Q: What does PBEsol give for ordered SnSe1.5S0.5 (R-3m)?
A: The mean atomic volume is 25.6 Å^3/atom.

Q: What does PBE give for TaNbC2 (Cm)?
A: The mean atomic volume is 11.2 Å^3/atom.

Task: estimate the SevenNet-l3i5 (machine-learned potential) result for ordered NiAs0.5Sb0.5 (P-6m2) (at 6 GPa).
Answer: mean atomic volume 15.4 Å^3/atom

Q: What does PET-OMat-S (machine-learned potential) give for Nb4CN3 (Pmm2) (at 3 GPa)?
A: The mean atomic volume is 11.2 Å^3/atom.

Q: What does r2SCAN give for Mo1 Nb1 W2 (Pm) (at 4 GPa)?
A: The mean atomic volume is 16.1 Å^3/atom.

Task: estimate the SevenNet-l3i5 (machine-learned potential) result for In1 O4 Sc1 Zn1 (R3m) ([11-20] axis strained uniaxially by -1%).
Answer: mean atomic volume 13.1 Å^3/atom

Q: What does r2SCAN give for Ba1 Hf1 O7 V2 (Imma)?
A: The mean atomic volume is 12.2 Å^3/atom.

Q: What does PBE give for Al3 La2 O9 Y1 (P-3m1) ([11-20] axis strained uniaxially by +1.6%)?
A: The mean atomic volume is 10.9 Å^3/atom.

Q: What does PBE give for CdHgSe2 (P-4m2)?
A: The mean atomic volume is 30.2 Å^3/atom.

Q: What does PET-OMat-S+D3(BJ) (machine-learned potential) give for In1 N3 Sc1 Y1 (Cmmm)?
A: The mean atomic volume is 12.9 Å^3/atom.

Task: estimate the r2SCAN result for elemental tin (Sn) (P63/mmc).
Answer: mean atomic volume 35.3 Å^3/atom
Experiment gives Sn (I41/amd) a volume of 27.05 Å³/atom (diffraction).

Task: estimate the MACE-MPA-0 (machine-learned potential) result for ordered Ta0.75Nb0.25N (P3m1).
Answer: mean atomic volume 12.7 Å^3/atom

Q: What does PET-OMat-S (machine-learned potential) give for KBiHf2O6 (Pmm2)?
A: The mean atomic volume is 14.4 Å^3/atom.

Q: What does PBEsol give for Al3 As4 In3 N2 (P3m1) (at 1.5 GPa)?
A: The mean atomic volume is 20.5 Å^3/atom.

Q: What does optB88-vdW give for Ir2 Mo1 Ta1 (P4/mmm)?
A: The mean atomic volume is 15.6 Å^3/atom.

Q: What does SevenNet-l3i5 (machine-learned potential) give for WMoO6 (P21/m)?
A: The mean atomic volume is 14.6 Å^3/atom.